Calculated properties

[DFT-r2SCAN] LiMgIrH6 [F-43m], no spin: volume = 8.0 A^3/atom
[DFT-r2SCAN] α-TiPd: volume = 15.5 A^3/atom; vs expt.: TiPd (Pm-3m): volume = 16.08 Å³/atom (diffraction)
[r²SCAN+rVV10] YHSe [P-6m2]: volume = 16.5 A^3/atom
[r²SCAN+rVV10] YNiTe4 [P4/nmm]: volume = 28.3 A^3/atom
[DFT-r2SCAN] TlLaO2 [R3m]: volume = 19.6 A^3/atom
[r²SCAN+rVV10] La2PCl [#166]: volume = 26.6 A^3/atom
[r²SCAN+rVV10] ZnS2 [Pa-3]: volume = 17.3 A^3/atom
[DFT-PBEsol] Sc2Ta4O2Se11 [#2]: volume = 22.6 A^3/atom